HSE06 predicts that SrMg$_{2}$O$_{3}$ (Immm, no. 71) has a calculated E$_{g}$ of 4.98 eV.
HSE06 gives Gd$_{3}$Te$_{2}$Se (P$\bar{3}$m1, no. 164) (remark: not the ground state) a calculated E$_{g}$ of 0.00 eV.
GLLB-SC predicts that Zn$_{8}$S$_{3}$SeTe$_{4}$ (P3m1, no. 156) has a calculated E$_{g}$ of 0.87 eV.
r2SCAN+rVV10 predicts that WNb$_{2}$C$_{3}$ (Amm2, no. 38) has a calculated E$_{g}$ of 0.00 eV.
LC-ωPBE gives CuAl$_{3}$As$_{2}$Se$_{2}$ (P$\bar{4}$m2, no. 115) a calculated E$_{g}$ of 6.71 eV.
HISS predicts that Au$_{2}$Br$_{3}$Cl (Pm, no. 6) (external pressure of 4 GPa) (remark: doubtful: the run may have ended in a false, metastable or unconverged electronic or spin state) has a calculated E$_{g}$ of 0.00 eV.
HSE06 predicts that Zr$_{6}$Ta$_{3}$Ir$_{2}$Rh (Cmmm, no. 65) has a calculated E$_{g}$ of 0.00 eV.
HSE06 gives Si$_{2}$GeSn (Fmm2, no. 42) a calculated E$_{g}$ of 0.37 eV.
HSE06+D3 gives alpha-magnesium dichloride (R$\bar{3}$m, no. 166) (shear strain of +1.8% between the [1$\bar{1}$00] and [11$\bar{2}$0] directions) a calculated E$_{g}$ of 7.05 eV. Experimentally, unstrained MgCl2 (R-3m) has a band gap of 7.5 eV (estimated from Cl K X-ray emission and absorption spectra).
HSE06 gives AcScTeO$_{6}$ (P312, no. 149) (under uniaxial strain of -1% in the [0001] direction) a calculated E$_{g}$ of 4.87 eV.
QSGW gives KLiTe (P-6m2) a calculated E$_{g}$ of 4.10 eV.
LDA predicts that MgCdZn$_{2}$TeS$_{3}$ (Cm, no. 8) has a calculated E$_{g}$ of 1.03 eV.
DD-RSH-CAM+SOC predicts that bismuthinite (Bi2S3) (Pnma) (-1.6% uniaxial strain along [001]) has a calculated E$_{g}$ of 1.41 eV. Experiment gives unstrained Bi2S3 (Pnma) a band gap of 1.3 eV (298 K).
r²SCAN gives ScMoV$_{4}$ (F$\bar{4}$3m, no. 216) (in the ScMoCr$_{4}$ lattice) a calculated E$_{g}$ of 0.00 eV.
r²SCAN gives BeZnSnPbP$_{4}$ (I$\bar{4}$, no. 82) a calculated E$_{g}$ of 0.45 eV.
LAK gives Sn$_{2}$Ge$_{3}$C (P3m1, no. 156) a calculated E$_{g}$ of 0.00 eV.